Calculated properties

Compound; Symmetry; Case; expt.; Functional; Remark; Result
CsKRb2Mg4P4; I4mm; -; -; PET-OMat-S (machine-learned potential); without LO-TO splitting; maximum zone-center phonon frequency (no LO-TO splitting) 329 cm⁻¹
Ag2 Ge1 S4 Si1; Fmm2, orthorhombic; -; -; hybrid DFT (HSE06); -; computed bandgap 2.07 eV
AlGaZnO4; R3m; -; -; DFT-PBEsol; -; mean atomic volume 10.3 A^3/atom
Ca4 Cl1 I1 N2; P6̄m2, hexagonal; 2 GPa; -; GLLB-SC; -; computed bandgap 4.44 eV
Cl1 I1 Rb1; P1̄, triclinic; -; -; DFT-PBEsol; -; E_form -1.43 eV/atom
Cs₂AgBiCl₆ double perovskite; -; (001)-plane biaxial strain: -1.6%; unstrained Cs2AgBiCl6 (Fm-3m): volume 31.43 Å³/atom (293 K, diffraction); DFT-PBEsol; -; mean atomic volume 29.9 A^3/atom
Ba2 Cu1 O3; Immm, orthorhombic; [001] axis strained uniaxially by -0.5%; -; DFT (r2SCAN); -; "N(E) within ~0.2 eV of EF 0.114 states/eV per atom; strain energy per atom 0.158 meV/atom; uniaxial stress (tension positive) -0.624 GPa"
Cu3 Mg2 S4 Te1; R3m, rhombohedral; [0001] axis strained uniaxially by +1.5%; -; PET-OMat-S (machine-learned potential); without LO-TO splitting; maximum zone-center phonon frequency (no LO-TO splitting) 391 cm⁻¹